Crystal, Symmetry, System, Theory, Remark, Result, lab value
Cd2STe, P3m1, "Al_Cd defect (next to 1 S and 3 Te), 25% Al", PBE+D3(BJ), -, theoretical HOMO-LUMO energy gap ΔEHL 0.000 eV, -
Pb3CaI8, P-3m1, -, PET-OMat-S+D3(BJ) (machine-learned potential), -, ΔEf -1.20 eV atom⁻¹, -
GeSi3, Pmm2, "neutral Si_Ge defect, under +1% of biaxial strain in the (100) plane ({110} on the underlying cubic axes), 32-atom cell", GFN1-xTB (tight binding), -, theoretical HOMO-LUMO energy gap ΔEHL 0.064 eV, -
InPt5P, P4/mmm, "Zn_In defect, 1 in 4", GGA-PBE, -, density of states within about 0.4 eV of the Fermi energy 0.265 states/eV per atom, -
In2Sc3YN6, Pmm2, -, GGA-PBE, -, theoretical largest energy gap near the Fermi level 1.116 eV; theoretical HOMO-LUMO energy gap ΔEHL 1.116 eV, -
Hf2CN, R-3m, "P_C defect, 6.25% P", GGA-PBEsol, -, lattice constant a 3.240 Å; unit-cell parameter c 15.86 Å; mean dopant–neighbour distance over the 6 closest atoms 2.426 Å; relative change in mean atomic volume 1.409 %, -
Al3GaN4(11-20) slab, P3m1, 7.8 Å film, PBE0@PBE, -, theoretical electronic band gap 4.39 eV, "Al0.75Ga0.25N (alloy, wurtzite, P63mc): band gap = 5.25 eV (film, 300 K, deep-UV photoluminescence)"
Ag4CuMg3, C222, -, EAM (force field), doubtful: it relaxed to a cell whose proportions differ from the given one's by over 8%, G_Hill 19.81 GPa; VRH-averaged elastic modulus E 54.86 GPa; maximum phonon frequency at Γ (simulation cell) 340.8 cm⁻¹; alloy formation enthalpy from the C222 parent compounds Mg3Cu5 and Mg3Ag5 -1.752 meV/atom; Poisson's ratio νH in the Hill approximation 0.385; aggregate compressional wave velocity VP 4.040 km s⁻¹, -
Ga6In2Te3Se5, P3m1, -, PBE+D3(BJ), -, lattice constant a 3.958 Å; unit-cell parameter c 32.71 Å, -
ScAlO3, R3c, -, GGA-PBEsol, -, average volume per atom 9.8 Å³ per atom, "ScAlO3 (Pnma): volume = 9.30 Å³/atom (293 K, diffraction)"
SrSi2, P-3m1, -, PET-OMAD-S (machine-learned potential), -, average volume per atom 22.6 Å³ per atom, SrSi2 (P4332): volume = 23.26 Å³/atom (diffraction)
NiMo3(111) slab, Pm-3m, 6.6 Å film, GGA-PBE, -, work function φ 4.79 eV, -
ZnScInO4, R3m, -, GGA-PBEsol, -, lattice constant a 3.392 Å; unit-cell parameter c 26.36 Å; calculated density 5.482 g/cm^3; average nearest-neighbor distance 2.025 Å; mean Sc–neighbor distance (5 nearest neighbors) 2.019 Å, -
rock-salt LaSe, Fm-3m, "(110) surface, 12.7 Å film", DFT-LDA, -, average nearest-neighbor distance 2.940 Å; distance between the top and bottom atomic planes of the slab 10.69 Å; min. internuclear distance 2.858 Å, -
NbTaK2O6, Pm, "Hf_Nb defect, 1 in 4", r²SCAN, -, highest spin moment of any atom 0.077 μ_B, -
Si2As2O, Cmc21, "(010) surface, 9.5 Å film", MACE-MPA-0 (machine-learned potential), -, surface energy γ 0.58 J/m², -
3R graphite (C), -, "neutral V_C defect, 32-atom cell", GGA-PBEsol, "doubtful: the moment doesn't fit the electron count, so bands are partly filled on this k-mesh", total magnetization of the cell 0.889 μ_B; highest spin moment of any atom 0.093 μ_B, -
FeB-type HfSi, Pnma, "(100) surface, 10.3 Å film", r2SCAN+rVV10, doubtful: it includes the strain energy of another functional's geometry, surface energy γ 2.81 J/m², -
2H-AuAlO2, P63/mmc, "(10-10) surface, 10.2 Å film", MACE-MPA-0 (machine-learned potential), -, surface energy γ 0.82 J/m², -
Nb2SiC, P4/mmm, -, PET-OMAD-S (machine-learned potential), -, compression modulus 207 GPa, -
wurtzite MgTe, -, -, r²SCAN, -, ΔEf -1.06 eV atom⁻¹, "formation enthalpy = -208 kJ/mol (wurtzite (B4), 298 K)"
Al3Ga2As2Sb2P, Cm, -, rSCAN, -, theoretical electronic band gap 0.65 eV, -
TiZr3Ge4Si4, C222, -, DFT-LDA, doubtful: it includes the strain energy of another functional's geometry, ΔEf -0.57 eV atom⁻¹, -
fcc Co(110) slab, -, 3.7 Å film, GGA-PBE, -, average nearest-neighbor distance 2.322 Å; distance between the top and bottom atomic planes of the slab 2.267 Å; min. internuclear distance 2.267 Å, -